With GGA-PBE, we obtain for spinel Ni₃S₄ a density of states N(E) averaged over approximately E_F ± 0.4 eV of 0.607 states/eV per atom.
With GGA-PBEsol, we obtain for IrMo₂RuSi₈ (No. 65) a density of states N(E) averaged over approximately E_F ± 0.4 eV of 0.410 states/eV per atom.
Calculations on Ga substituting for Al (site 3 of 4) in Cu3Al5 (Pmm2) (10% Ga) with GGA-PBE yield a density of states N(E) averaged over approximately E_F ± 0.4 eV of 0.332 states/eV per atom.
Calculations on Ni substituting for Si in LuRu2Si2 (I4/mmm) (1 in 10) with r2SCAN+rVV10 yield a density of states N(E) averaged over approximately E_F ± 0.4 eV of 0.550 states/eV per atom.
With LDA (VWN), we obtain for MgCuAg (Imma) a density of states N(E) averaged over approximately E_F ± 0.4 eV of 0.377 states/eV per atom.
Calculations on a Mn_{Ti} center in full-Heusler AlRu₂Ti (1 of 8 replaced) with GGA-PBEsol (remark: doubtful) yield a density of states N(E) averaged over approximately E_F ± 0.4 eV of 0.683 states/eV per atom and a spin polarisation in the vicinity of the Fermi level of 1.30 %.
Calculations on Nb2AlC MAX phase (P63/mmc) with GGA-PBE yield a density of states N(E) averaged over approximately E_F ± 0.4 eV of 0.385 states/eV per atom.
Calculations on Sb₂STe₂ (No. 12) with SCAN (remark: doubtful: the average over energy may be far from the value at the Fermi level itself, and can even change the other way) yield a density of states N(E) averaged over approximately E_F ± 0.4 eV of 0.040 states/eV per atom.
Calculations on ZrVTeS7 (P1) with TPSS yield a density of states N(E) averaged over approximately E_F ± 0.4 eV of 0.319 states/eV per atom.
Calculations on rhombohedral LaFeO3 (R-3c) with GGA-PBEsol yield a density of states N(E) averaged over approximately E_F ± 0.4 eV of 0.511 states/eV per atom, a spin polarisation in the vicinity of the Fermi level of -53.13 % and a largest single-site spin moment (m_max) of 2.967 Bohr magnetons. Experimentally, LaFeO3 (orthorhombic perovskite, Pnma) has an ordered moment of 4.6 μB (for Fe).
Calculations on InNiTh (No. 189) with GGA-PBEsol yield a density of states N(E) averaged over approximately E_F ± 0.4 eV of 0.634 states/eV per atom.
Calculations on a neutral S-on-W antisite in TaWSSe3 (P3m1) (24-atom cell) with MS2 yield a density of states N(E) averaged over approximately E_F ± 0.4 eV of 0.540 states/eV per atom.